First-principles data

Calculations on WSe₃ (P6/mmm) (at 8 GPa) with DFT (PBE) yield a volume per atom of 29.3 Å^3/atom.
Calculations on TaSTe (F-43m) with r2SCAN meta-GGA yield a volume per atom of 24.8 Å^3/atom.
Calculations on Pt₂Ge (P6₃/mmc) with revPBE yield a volume per atom of 16.2 Å^3/atom.
Calculations on WMo (Cmmm) (-0.8% uniaxial strain along [001]) with EAM (force field) yield a volume per atom of 15.8 Å^3/atom.
Calculations on Nb₄TaCN₄ (Amm2) (at 12 GPa) with DFT (PBE) yield a volume per atom of 10.7 Å^3/atom.
With MACE-MPA-0 (machine-learned potential), we obtain for AlFe₂Mo (Fm-3m) (remark: not the ground state) a volume per atom of 12.6 Å^3/atom.
Calculations on Sr2NiWS6 (Fm-3m) with DFT (PBE) yield a volume per atom of 21.0 Å^3/atom.
With PET-MAD-S 1.6 (machine-learned potential), we obtain for Al₂Mg₃N₄ (C2/c) (+3% [001] uniaxial strain) a volume per atom of 11.0 Å^3/atom.
Calculations on ordered Hf₀.₅Zr₀.₅C (P4/mmm) with DFT (PBE) yield a volume per atom of 12.8 Å^3/atom.
Calculations on ScB₇N₈ (Cmm2) with PBE+D3(BJ) yield a volume per atom of 9.0 Å^3/atom.
Calculations on TiPdSi2 (Pmn21) (+1% uniaxial strain along [100]) with PET-MAD-S 1.6 (machine-learned potential) yield a volume per atom of 14.3 Å^3/atom.
With DFT (PBEsol), we obtain for MoNbN₂ (P-6) a volume per atom of 10.9 Å^3/atom.
Calculations on TiNi (P-6m2) (at 7.5 GPa) with MEAM (force field) yield a volume per atom of 13.3 Å^3/atom. When TiNi (P21/m) at ambient pressure is measured, the volume is 13.73 Å³/atom (diffraction).
Calculations on CSi₅ (P3m1) with GFN1-xTB (tight binding) yield a volume per atom of 18.3 Å^3/atom.
With DFT (PBE), we obtain for ordered Hf₀.₅Zr₀.₅TaSi₂ (Pmm2) ((001) plane strained biaxially by -1%) a volume per atom of 17.0 Å^3/atom.
With CHGNet 0.3.0 (machine-learned potential), we obtain for SnZr₂HfO₈ (Amm2) a volume per atom of 11.7 Å^3/atom.
Calculations on Al₃P₂As (P3m1) ((0001) plane strained biaxially by -1.2%) with GFN1-xTB (tight binding) yield a volume per atom of 21.1 Å^3/atom.
With DFT-LDA, we obtain for ordered Cd₀.₅Zn₀.₅S₀.₇₅Se₀.₂₅ (P3m1) a volume per atom of 22.1 Å^3/atom.
Calculations on SiO₂ (C2) with non-SCC DFTB (tight binding) yield a volume per atom of 16.2 Å^3/atom. In experiments on SiO2 (P3221), the volume is 12.54 Å³/atom (diffraction).
Calculations on Bi₆GaIn₅ (P-4m2) ((100) plane strained biaxially by +0.75%) with DFT (PBEsol) yield a volume per atom of 28.7 Å^3/atom.
With DFT (PBEsol), we obtain for chalcopyrite-type NaPN₂ ((001) plane strained biaxially by -1.6%) a volume per atom of 10.7 Å^3/atom. Measurements on unstrained NaPN2 (I-42d) find a volume of 10.78 Å³/atom (diffraction).
Calculations on AuNi₄La (P-6m2) with MACE-MPA-0 (machine-learned potential) yield a volume per atom of 16.0 Å^3/atom.
With DFT (PBEsol), we obtain for ordered Ge₂.₅Si₀.₅N₄ (Pm) (+1% [010] uniaxial strain) a volume per atom of 12.1 Å^3/atom.
With DFT (PBE), we obtain for NbCs₃O₈ (I-42m) a volume per atom of 20.1 Å^3/atom.